Simulation summary

[DFT (r2SCAN)] Pd5Cd (P4/mmm) (remark: without LO-TO splitting): highest-frequency Γ mode without LO–TO splitting = 207 cm-1
[OFR2] Ca8N4Se (F-43m) (remark: doubtful: it includes the strain energy of another functional's geometry): heat of formation = -1.02 eV per atom
[hybrid DFT (HSE06)] rhombohedral Sb, biaxially strained by +3% in the (10-10) plane: electronic density of states near the Fermi level (within about 0.2 eV) = 0.056 states/eV per atom, E_strained − E_unstrained = 10.17 meV per atom, average in-plane stress (tensile positive) = 1.671 GPa
[DFT (r2SCAN)] Ru2CaP2 (I4/mmm), same cell size and shape as CaCo2P2: nearest-neighbor distance averaged over all atoms = 2.403 Å, mean Ru-site bond distance (CN = 4) = 2.263 Å
[rev-vdW-DF2] K2BaSnI6 (R3): atomic volume = 48.9 Å³/atom
[PET-OMat-S (machine-learned potential)] HfNbSn (I4mm): heat of formation = -0.23 eV per atom
[DFT (PBEsol)] SnPbBi2O6 (R-3): Voigt–Reuss–Hill shear modulus = 33.77 GPa, Hill Young's modulus EH = 87.23 GPa, elastic tensor component C11 = 136.3 GPa, elastic tensor component C12 = 77.19 GPa, elastic tensor component C13 = 29.20 GPa
[BEEF-vdW] MnBeGeSiAs4 (I-4): electronic density of states near the Fermi level (within about 0.4 eV) = 0.134 states/eV per atom, DOS spin polarization near EF = -4.38 %, max. atomic spin moment ms = 4.054 Bohr magnetons, E_mix (ref. Be2GeSiAs4 and Mn2GeSiAs4, both I-4) = 24.02 meV per atom
[DFT (r2SCAN)] ordered In0.5Ga0.5As0.25Sb0.25P0.5 (Pm): computed smallest direct gap = 0.340 eV
[DFT (PBEsol)] Sr2BaAs2 (P-3m1): atomic volume = 35.0 Å³/atom
[vdW-DF3-opt2] GaSb, pressurized to 4.5 GPa (remark: without LO-TO splitting): highest-frequency Γ mode without LO–TO splitting = 238 cm-1; vs experiment: GaSb (F-43m): highest zone-centre phonon = 226 cm⁻¹ (by Raman scattering, on a bulk sample)
[optB88-vdW] InCdIr4Sr4Si2 (I4mm) (remark: doubtful: it includes the strain energy of another functional's geometry): heat of formation = -0.44 eV per atom
[DFT (r2SCAN)] ordered CaAl0.5Ga1.5Te4 (Pm) (remark: doubtful): relative permittivity εr (electronic contribution, averaged over directions) = 8.189, directionally averaged long-wavelength refractive index = 2.862
[AM05] VK2I3F (Immm): electronic density of states near the Fermi level (within about 0.2 eV) = 0.395 states/eV per atom, DOS spin polarization near EF = 100 %, max. atomic spin moment ms = 2.858 Bohr magnetons
[DFT (LDA)] NiCdLa4O4 (Cmmm) (remark: doubtful: the cell and its end members may not have kept one structure): E_mix (ref. La2CdO2 and La2NiO2, both I4/mmm) = 26.73 meV per atom
[DFT (PBEsol)] K2Mg2AsSb (P4mm): mass density = 3.102 g cm⁻³, nearest-neighbor distance averaged over all atoms = 3.029 Å, unit cell dimension a = 4.654 Å, unit-cell edge length c = 7.997 Å, mean K-site bond distance (CN = 13) = 3.727 Å
[GAM] GaRhS (Pmn2_1) (remark: doubtful): orientationally averaged effective hole mass (harmonic average) = 0.582 m0
[PBEsol+DMFT] SnCoAg2S4 (I-42m), biaxially strained by -0.8% in the (100) plane: largest persistent d-electron local moment in the paramagnet = 2.836 Bohr magnetons, maximum short-time (τ = 0) d-shell moment = 2.877 Bohr magnetons
[DFT (r2SCAN)] FeCoScGe2 (I-4m2), biaxially strained by -2.25% in the (001) plane: minimum optical phonon frequency ω_min at the Γ point (imaginary modes negative) = 142.4 cm-1
[hybrid DFT (HSE06)] Au3Ti2Mg (P4/mmm): atomic volume = 17.2 Å³/atom
[hybrid DFT (HSE06)] ScSr2SbO6 (I4/m), biaxially strained by +1.6% in the (110) plane: computed band gap Eg = 5.42 eV
[HSEsol+SOC] NbO (Pm-3m), +3% biaxial strain in the (110) plane: electronic density of states near the Fermi level (within about 0.2 eV) = 0.254 states/eV per atom, E_strained − E_unstrained = 35.46 meV per atom, average in-plane stress (tensile positive) = 14.90 GPa
[DD-r²SCANH] baddeleyite-type TiO2 (P21/c), +4.5% shear strain between [100] and [010]: computed band gap Eg = 3.96 eV; vs experiment: unstrained TiO2 (tetragonal): band gap = 3.1 eV
[AM05] Ag3Li3Sb2O8 (R3) (remark: doubtful: the cell and its end members may not have kept one structure): E_mix (ref. Ag3SbO4 and Li3SbO4, both P-43n) = 22.74 meV per atom
[DFT (r2SCAN)] Ti5ZrC6 (P-3m1): electronic density of states near the Fermi level (within about 0.4 eV) = 0.141 states/eV per atom
[hybrid DFT (HSE06)] α-AlAsO4, biaxially strained by +1.5% in the (0001) plane (remark: without LO-TO splitting): highest-frequency Γ mode without LO–TO splitting = 1048 cm-1
[PET-MAD-S 1.6 (machine-learned potential)] ZnSiN2 (R3m): Voigt–Reuss–Hill shear modulus = 99.22 GPa, Hill Young's modulus EH = 252.7 GPa, elastic tensor component C11 = 348.7 GPa, elastic tensor component C12 = 113.4 GPa, elastic tensor component C13 = 95.03 GPa, elastic tensor component C33 = 368.7 GPa
[DFT (PBEsol)] Pb2CsFrF6 (Fm-3m), biaxially strained by -1.6% in the (111) plane: E_strained − E_unstrained = 1.725 meV per atom, average in-plane stress (tensile positive) = -0.752 GPa
[DFT (PBEsol)] BaMg2SeS2 (Immm), +3% uniaxial strain along [001], other dimensions held: εs = 16.2
[optB88-vdW] MnCo (Pmma), +1% biaxial strain in the (001) plane, other dimensions held: electronic density of states near the Fermi level (within about 0.2 eV) = 1.091 states/eV per atom, average electron speed at the Fermi level = 2.636 10⁵ m/s, E_strained − E_unstrained = 4.181 meV per atom, average in-plane stress (tensile positive) = 6.515 GPa
[DFT (PBEsol)] Zn2HgBeS4 (I-42m): Debye temperature ΘD from the average sound velocity = 323.9 K
[DFT (r2SCAN)] FeMn (P4/mmm): atomic volume = 10.2 Å³/atom